C3H4KN3OS3 (P-1): calculated and measured properties

### Volume
| source | value | notes |
|---|---|---|
| r²SCAN+rVV10 | 13.55 Å³/atom | calculated |
| experiment | 14.16 Å³/atom | 299 K, diffraction |